How well do first-principles methods describe L21 Fe2CoSi?

Net moment: calculated: r²SCAN 1.63 μB/atom | lab: 1.3 μB (saturation moment per atom, polycrystal, 1.8 K, SQUID saturation magnetization)